PdSeS (Pca21), Sb substituting for S, 1 in 8 by DFT-PBEsol → a-axis lattice constant 7.003 angstrom, cell length b 5.807 angstrom, lattice parameter c 5.732 angstrom, average of the 3 shortest interatomic distances from the doping site 2.575 angstrom, volume change per atom -3.652 %
orthorhombic Bi2Se3, two-dimensional (2D) nanosheet, 1 layer thick by HSE06@PBE → electron affinity χ 4.24 eV
MoWSe2Te2 (Pm), I_Se (site 1 of 4), doped with 12.5% iodine by rev-vdW-DF2 (remark: doubtful: the average over energy may be far from the value at the Fermi level itself, and can even change the other way) → N(E) within ~0.4 eV of EF 0.318 states/eV per atom
spinel Ga2CdO4, neutral V_Ga, relative to the pure elements, supercell of 28 atoms by DFT (LDA) (remark: doubtful: it includes the strain energy of another functional's geometry) → E_form 9.69 eV
AlGa4In3N8 (Pm) by DFT-r2SCAN → calculated widest band gap in the vicinity of the Fermi level 1.244 eV, calculated gap between the highest occupied and lowest unoccupied levels 1.244 eV
zinc-blende GaP (F-43m), (110) surface, 7.8 Å film by DFT-PBE → IP 5.39 eV; vs observed: ionisation energy 6.01 eV ((110) face)
ZrHfN(100) (Pmn2_1), 4.9 Å thick by DFT-PBE → N(E) within ~0.2 eV of EF 0.919 states/eV per atom
Al2GaSb3, film, in (11-20) orientation,, film thickness ~9 Å, {110}-oriented with respect to the parent cubic axes, P in place of the outermost Sb by HSE06@PBE → electron affinity χ 4.13 eV
Nb13Ta2C6N9 (Cm), two solute atoms near each other by PET-OMAD-S (machine-learned potential) → E_int of the pair (< 0 for attraction) -0.002 eV
NiSi3P4 (I-42m), neutral V_Si (site 1 of 2), relative to the pure elements, supercell of 32 atoms by MACE-MPA-0 (machine-learned potential) → E_form 0.64 eV
LuLaO3(11-20) (P3m1), 3.7 Å thick by MACE-MPA-0 (machine-learned potential) → surface energy σ 1.00 J/m^2
CdPbTe2(11-20) (R-3m), 4.4 Å thick by DFT (LDA) → IP 5.09 eV